[GGA-PBEsol] Ti₂Pt(100) surface (I4/mmm, tetragonal), 9.4-Å-thick slab: computed E_gap = 0.00 eV
[HSEsol] Pd₄Ag₃Ga(100) surface (I4/mmm, tetragonal), 4.2-Å-thick slab: computed E_gap = 0.00 eV
[DFT-LDA] Ni₅Al(010) surface (Pmmn, orthorhombic), 11.1-Å-thick slab: computed E_gap = 0.00 eV
[AM05] MoNi₄(101) surface (I4/m, tetragonal), 11.9-Å-thick slab: computed E_gap = 0.00 eV [experimental value: bulk MoNi4 (I4/m): band gap = 0 eV (metallic, no gap)]